Computed values

| Compound | Space group | System | Theory | Remark | Result | lab value |
|---|---|---|---|---|---|---|
| P-phase NaNbO3 | - | - | HSEsol | - | calculated energy gap 3.81 eV | band gap = 3.48 eV |
| BTi | Pnma | - | r²SCAN+D3 | - | cell parameter a 6.069 Å; unit cell dimension b 3.033 Å; lattice parameter c 4.531 Å | a = 6.12, b = 3.06, c = 4.56 Å (diffraction, on the paper's own axes) |
| Cs2PdSe8 | I4_1/acd | based on the r²SCAN-rVV10 crystal structure | r²SCAN+rVV10 with independent particles and HSE06's gap, where absorption reaches 1 per μm | - | calculated optical bandgap (E_g^opt) 2.35 eV | - |
| wurtzite BeO | - | - | r²SCAN+D3 | the highest of several in any direction | ν_LO(Γ) 1123 cm-1 | zone-centre LO phonon = 1095 cm⁻¹ (wurtzite (bromellite), A1) |
| C15 ZrCr2 | Fd-3m | - | vdW-DF-cx | - | m_spin(Cr) 0.00 Bohr magnetons | - |
| Mn2ZnAs2 | P-3m1 | - | BEEF-vdW | in its own antiferromagnetic order | net magnetic moment μ 0.00 μB/atom | - |
| ClK | - | - | r2SCAN meta-GGA | - | compression modulus 19 GPa | bulk modulus = 18.1 GPa (sylvite, single crystal, 298 K, adiabatic) |
| CaGeO3 perovskite | Pnma | - | PBEsol, at 300 K with vibrations, on the crystal relaxed again in that | - | volume 10.5 Å³ per atom | volume = 10.32 Å³/atom (diffraction) |